Simulation summary

Crystal & Symmetry & lab value & Theory & Volume [Å³/atom] \\
\hline
MnCrCl4 & Fdd2, No. 43 & - & r²SCAN+U & 23 \\
CeCu2Si2 & I4/mmm, No. 139 & volume = 16.59 Å³/atom (198 K, diffraction) & PBE & 16 \\
NaTl2GaF6 & Fm-3m & - & r²SCAN+rVV10 & 14 \\
Fe2Si & P-3m1, No. 164 & - & r2SCAN & 11 \\
K2Cu3(AsO4)3 & I-4 & - & r2SCAN & 15 \\
FePO4 & Cc, No. 9 & FePO4 (P3121): volume = 13.73 Å³/atom (diffraction) & r²SCAN+U & 17 \\
patrónite (VS4) & - & volume = 20.99 Å³/atom (diffraction) & r2SCAN & 23 \\
BaIn2P2 & P21/m & volume = 26.92 Å³/atom (90 K, diffraction) & r2SCAN & 28 \\
Rb4MoO4(O2) & C2 & - & r2SCAN & 23 \\
Sr3CoO5 & P-3, No. 147 & - & r²SCAN+U & 16 \\
NaU2Cl6 & P-3, No. 147 & - & r²SCAN+U & 25 \\
Hf6Zr2Co & Amm2, No. 38 & - & r2SCAN & 21 \\
Li5OBr3 & Imm2, No. 44 & - & PBE & 18 \\
KAsF6 & R-3, No. 148 & volume = 14.17 Å³/atom (291 K, diffraction) & r2SCAN & 14 \\
CaFeN & P42/mmc, No. 131 & - & r2SCAN & 16 \\
MnRh2 & Pnma, No. 62 & - & r2SCAN & 14 \\